Computed values

tetragonal Ga3Pd4Cs (P4/mmm, #123) by r2SCAN+rVV10 → bulk modulus 46 GPa
orthorhombic SnZnRu (Cmcm, #63) by r2SCAN → bulk modulus 150 GPa
triclinic Ga18EuB5ON23 (P1, #1) by r2SCAN → bulk modulus 192 GPa
cubic Ga4Ir3Ru (Im-3m, #229) by r2SCAN → bulk modulus 245 GPa
perovskite YTiO3 (Pnma) by r2SCAN+U → bulk modulus 188 GPa [experimental value: bulk modulus = 163 GPa (orthorhombic perovskite (GdFeO3 type), 295 K, synchrotron powder XRD in diamond-anvil cell)]
Ir10Au16Be14Zn4Al (I4/m) by r2SCAN → bulk modulus 175 GPa
hexagonal Mo4TaHf3C8 (P63/mmc, #194) by r2SCAN → bulk modulus 313 GPa
rhombohedral TiHgTeO6 (R3, #146) by r2SCAN → bulk modulus 154 GPa
rhombohedral Ni27CsGe9Te18 (R3m, #160) by r2SCAN+rVV10 → bulk modulus 24 GPa
tetragonal MoZrO4 (I41/amd, #141) by r2SCAN+U → bulk modulus 271 GPa
tetragonal Hg7TiMg8 (P4/mmm, #123) by r2SCAN → bulk modulus 59 GPa
tetragonal In3Ir (P42/mnm, #136) by r2SCAN → bulk modulus 96 GPa
monoclinic sodium orthoantimonate (Na3SbO4) (P2/c, #13) by r2SCAN+rVV10 → bulk modulus 82 GPa
monoclinic silver niobate (AgNbO3) (C2/m, #12) by r2SCAN → bulk modulus 66 GPa
YPt (P63/mmc) by r2SCAN → bulk modulus 107 GPa
tetragonal CdNa2GeO4 (I-42m, #121) by r2SCAN → bulk modulus 80 GPa
cubic rhodium(III) oxide (Rh2O3) (Ia-3, #206) by r2SCAN → bulk modulus 234 GPa
YBe2 (P6/mmm) by r2SCAN → bulk modulus 77 GPa
triclinic Al2InBeAsSe3S (P1, #1) by r2SCAN → bulk modulus 46 GPa
tetragonal GaY5Te4 (I4/m, #87) by r2SCAN+rVV10 → bulk modulus 64 GPa
monoclinic Ir3Ni3Ca2Sr (P2, #3) by r2SCAN → bulk modulus 129 GPa
triclinic AgY3O6 (P-1, #2) by r2SCAN → bulk modulus 149 GPa
Ir2ZnB2 (I4/mmm) by r2SCAN → bulk modulus 247 GPa
monoclinic ZrSc2BaS6 (C2/m, #12) by r2SCAN+rVV10 → bulk modulus 46 GPa
monoclinic Pd15CsB2S2 (C2, #5) by r2SCAN → bulk modulus 68 GPa
orthorhombic CoHoGe2 (Cmcm, #63) by r2SCAN → bulk modulus 117 GPa
cubic V5Sr3O12 (Ia-3d, #230) by r2SCAN+U → bulk modulus 129 GPa
orthorhombic ordered WSe0.5S1.5 (Cmce, #64) by r2SCAN → bulk modulus 41 GPa
tetragonal NiNdGe (I41md, #109) by PBEsol → bulk modulus 105 GPa
orthorhombic WTa7Si16 (P222, #16) by r2SCAN → bulk modulus 179 GPa
triclinic Pt7Ni4 (P-1, #2) by r2SCAN → bulk modulus 228 GPa
hexagonal Ni4ScSi (P63/mmc, #194) by r2SCAN → bulk modulus 180 GPa